First-principles data

rhombohedral AlF3 by DFT-r2SCAN => mean linear thermal expansion at 300 K 18.8 ppm/K, fully quasi harmonic thermal expansion at 300 K 19.9 ppm/K, mean Gruneisen parameter at 300 K 0.72, thermal pressure at 300 K 2.0 MPa/K, zero point swelling 1.49 % of volume, volume at 300 K 11.01 Å³/atom; vs measured: volume = 10.90 Å³/atom (diffraction)
ordered W0.25Mo0.75 in Fm-3m by DFT-r2SCAN (remark: without LO-TO splitting) => highest zone-center phonon frequency 231 cm-1